{"compound": "ordered HgS0.5Te0.5", "space_group": "Cm, #8", "method": "Stillinger-Weber (force field)", "average volume per atom [Å³/atom]": 29.0}
{"compound": "Al3PAs2", "space_group": "P3m1, #156", "method": "WC", "average volume per atom [Å³/atom]": 22.1}
{"compound": "Li4MgZnSiGeO8", "space_group": "Pm, #6", "system": "at 3 GPa", "method": "PET-OMat-S (machine-learned potential)", "average volume per atom [Å³/atom]": 10.5}
{"compound": "MgGeN2", "space_group": "R3m, #160", "system": "+0.8% biaxial strain in the (0001) plane", "method": "WC", "average volume per atom [Å³/atom]": 12.4}
{"compound": "Pb2HfTiO6", "space_group": "P4mm, #99", "method": "PBEsol", "average volume per atom [Å³/atom]": 13.2}
{"compound": "NbMoIrAg", "space_group": "Pmm2, #25", "method": "PET-OMat-S (machine-learned potential)", "average volume per atom [Å³/atom]": 16.2}
{"compound": "ordered SnS1.5Se0.5", "space_group": "Cm, #8", "system": "Cm order with 38% unlike pairs", "method": "PBE+D3(BJ)", "average volume per atom [Å³/atom]": 23.4}
{"compound": "tetragonal ZrO2", "system": "-0.5% biaxial strain in the (001) plane", "method": "SevenNet-l3i5 (machine-learned potential)", "average volume per atom [Å³/atom]": 11.7, "expt.": "unstrained ZrO2 (P42/nmc): volume 11.16 Å³/atom (diffraction)"}
{"compound": "HfVS4", "space_group": "R-3m, #166", "method": "PBEsol", "average volume per atom [Å³/atom]": 17.5}
{"compound": "Sr2TiVO6", "space_group": "P4/mmm, #123", "system": "+0.8% biaxial strain in the (100) plane", "method": "MACE-MPA-0 (machine-learned potential)", "average volume per atom [Å³/atom]": 12.3}
{"compound": "Zr4O7Te", "space_group": "Pmm2, #25", "system": "-2.4% uniaxial strain along [010]", "method": "PET-OMAD-S (machine-learned potential)", "average volume per atom [Å³/atom]": 13.9}
{"compound": "Ga3AlO6", "space_group": "Cm", "method": "GFN1-xTB (tight binding)", "average volume per atom [Å³/atom]": 11.1}
{"compound": "ordered Sb2S1.5Te1.5", "space_group": "C2/m, #12", "method": "MACE-MPA-0+D3(BJ) (machine-learned potential)", "average volume per atom [Å³/atom]": 28.6}
{"compound": "Y2O3", "space_group": "P2_1/m, #11", "method": "PBE", "average volume per atom [Å³/atom]": 13.9, "expt.": "Y2O3 (Ia-3): volume 14.91 Å³/atom (diffraction)"}
{"compound": "ordered Hf0.25Zr0.75O2", "space_group": "P-4m2, #115", "method": "PW91", "average volume per atom [Å³/atom]": 11.4}
{"compound": "GeSi4C4Sn", "space_group": "P3m1, #156", "system": "+1.6% biaxial strain in the (11-20) plane", "method": "PBE", "average volume per atom [Å³/atom]": 13.8}
{"compound": "InP", "method": "r²SCAN", "average volume per atom [Å³/atom]": 25.7, "expt.": "volume 25.27 Å³/atom (diffraction)"}
{"compound": "hexagonal Li3P", "space_group": "P63/mmc", "method": "RPBE+D3", "average volume per atom [Å³/atom]": 14.1, "expt.": "volume 14.63 Å³/atom (167 K, diffraction)"}
{"compound": "TiAl", "space_group": "P-6m2, #187", "method": "EAM (force field)", "average volume per atom [Å³/atom]": 17.6}
{"compound": "Co2PtPd2Ni3", "space_group": "Pmm2", "method": "PBEsol", "average volume per atom [Å³/atom]": 12.2}
{"compound": "TaWCSi", "space_group": "C2/m", "system": "+1.2% biaxial strain in the (001) plane", "method": "MACE-MPA-0 (machine-learned potential)", "average volume per atom [Å³/atom]": 13.1}
{"compound": "Sn4Ge3Si5", "space_group": "Cm, #8", "method": "revPBE", "average volume per atom [Å³/atom]": 29.3}
{"compound": "Ag3Al5", "space_group": "Amm2", "system": "+0.75% uniaxial strain along [001]", "method": "EAM (force field)", "average volume per atom [Å³/atom]": 16.7}
{"compound": "ordered GeSe0.4Te0.6", "space_group": "R-3m, #166", "system": "at 1.5 GPa", "method": "PET-OMat-S (machine-learned potential)", "average volume per atom [Å³/atom]": 24.6}